Cs2Hg3Sn2 (space group I213) by hybrid DFT (HSE06) → calculated minimum direct energy gap 0.34 eV, calculated SOC-corrected band gap 0.44 eV
TlGeSe3 (space group P1) by DFT (r2SCAN) → ΔEf -0.35 eV per atom
orthorhombic Bi₂ZnZrO₆ (space group Pba2) by r2SCAN+rVV10 → ρ 8.24 g cm⁻³, energy relative to the most stable decomposition products 55 meV per atom, cohesive energy 5.08 eV per atom
monoclinic Nb₃CrSb₈ (space group Pm) by DFT (r2SCAN) → total magnetic moment per atom 0.00 Bohr magnetons per atom
tetragonal PaZrOs (space group I4mm) by DFT (r2SCAN) → ΔEf -0.17 eV per atom
triclinic EuTa₂S₆ (space group P1̄) by DFT (r2SCAN) → calculated minimum direct energy gap 0.09 eV
monoclinic BiMg₂Se₃F (space group P2₁/m) by r2SCAN+rVV10 → ρ 5.54 g cm⁻³, energy relative to the most stable decomposition products 59 meV per atom, cohesive energy 3.73 eV per atom
cubic Hg₂SiOF₆ (space group Fd3̄m), (110) surface by DFT (r2SCAN) (remark: may be polar) → surface formation energy 0.99 J/m2
orthorhombic MnCoP₂ (space group Pmc2₁) by DFT (r2SCAN) → largest atom-resolved magnetic moment 1.79 μB, saturation magnetisation μ_0M_s 0.00 T, absolute spin polarisation at the Fermi level 0.00 %, energy gain of the FM state over the most stable alternative spin configuration -6 meV per magnetic atom
Mo2N (space group P63/mmc) by the learned potential PET-MAD, at its own relaxed structure and not DFT's → V0 (MLIP-relaxed structure) 11.87 Å³ per atom, MLFF-predicted E_form after MLFF relaxation -0.398 eV per atom, ML-potential decomposition energy (negative if stable, all structures relaxed with the same potential) -48 meV per atom; vs measured: Mo2N (I41/amd): volume = 11.76 Å³/atom (diffraction); Mo2N (phase not stated): formation enthalpy = -0.282 eV/atom (298.15 K, combustion calorimetry)
trigonal SrCd₂O₃ (space group P3̄m1) by DFT (r2SCAN) → cell volume per atom 14.2 Å³ per atom
monoclinic YMo₄N₅ (space group Pm) by DFT (r2SCAN) → total magnetic moment per atom 0.00 Bohr magnetons per atom
LuRhO3 (space group Pnma) by DFT (r2SCAN) → ΔEf -2.40 eV per atom; vs measured: formation enthalpy = -1180 kJ/mol (at 298 K, by a solid-electrolyte electrochemical cell)
tetragonal Y₂Ni₂S₅ (space group P4/mmm) by r2SCAN+rVV10 (remark: the magnetic order is undecided) → largest atom-resolved magnetic moment 0.46 μB, saturation magnetisation μ_0M_s 0.07 T, absolute spin polarisation at the Fermi level 64 %, energy gain of the FM state over the most stable alternative spin configuration 0.0 meV per magnetic atom
tetragonal TiMoCo₂Ge₂ (space group P4̄2c), (001) surface, spin polarisation off by r2SCAN+rVV10 (remark: may be polar) → surface formation energy 3.08 J/m2
tetragonal Ga₂IrO₆ (space group P4₂/mnm), (110) surface by DFT (r2SCAN) → workfunction 6.93 eV